| formula | symmetry | system | method | remark | result | experiment |
|---|---|---|---|---|---|---|
| CuPt3Al8 | Pm-3m | - | r2SCAN+rVV10 | - | calculated VBM–CBM gap 0.00 eV | - |
| Sr₂LaRuO₆ | R3̄, rhombohedral | - | r2SCAN | not the ground state | calculated VBM–CBM gap 1.10 eV | - |
| In₅P₄Sb | I4̄m2, tetragonal | - | PET-OMAD-S (machine-learned potential) | - | stiffness matrix element C44 35.79 GPa; Hill-averaged Poisson ratio 0.304; calculated Vickers hardness (empirical relation) 4.033 GPa; longitudinal sound velocity v_l (polycrystalline) 4.342 km s⁻¹; transverse acoustic velocity v_T in polycrystalline form 2.304 km s⁻¹; Debye temperature from elastic constants 255.4 K | - |
| Zn₃TeS₂ | I2₁2₁2₁, orthorhombic | (001) in-plane biaxial strain of +1% | HISS | - | calculated VBM–CBM gap 2.41 eV | - |
| ScTaN₂O | Fmm2, orthorhombic | - | SCAN | - | V/N 12.7 Å3/atom | - |
| BeHgGeS₄ | I4̄, tetragonal | at the lattice parameters of BeHgGeSe₄ | LDA | - | calculated smallest direct gap 1.022 eV | - |
| Ti₃AuN | Pm3̄m, cubic | - | MS1 | - | magnetization M 0.21 μB per atom | - |
| CsRb₃AuBr₃ | Amm2, orthorhombic | - | r2SCAN | - | formation energy -1.63 eV per atom | - |
| Ta₃Ga | Pm3̄n, cubic | - | PBEsol | - | V/N 16.9 Å3/atom | - |
| ScMoV₄ | F4̄3m, cubic | - | HSE12 | doubtful: the average over energy may be far from the value at the Fermi level itself, and can even change the other way | electronic DOS in a window of about ±0.2 eV centered on the Fermi energy 1.386 states/eV per atom | - |
| InN | F4̄3m, cubic | (110) in-plane biaxial strain of -3% | HSE06 | - | V/N 14.9 Å3/atom | unstrained InN (P63mc): volume = 15.39 Å³/atom (diffraction) |
| LaSb₂O₄I | P4/mmm, tetragonal | - | r2SCAN | - | V/N 18.5 Å3/atom | - |
| Y₃ZrCo₆Al₂ | R3m, rhombohedral | - | PET-OMat-S (machine-learned potential) | - | V/N 15.6 Å3/atom | - |
| Ag₂CdSiSe₂Te₂ | C2, monoclinic | - | HLE16 | - | reciprocal of the direction-averaged inverse hole effective mass 1.260 mₑ | - |
| Sn2SeS3 | R-3m | - | HSE06 | doubtful: it includes the strain energy of another functional's geometry | SnSe₂–SnS₂ mixing energy (R3̄m endmembers as reference) 4.823 meV per atom | - |
| CuBiO₂ | C2/m, monoclinic | - | r2SCAN+rVV10 | - | V/N 16.8 Å3/atom | - |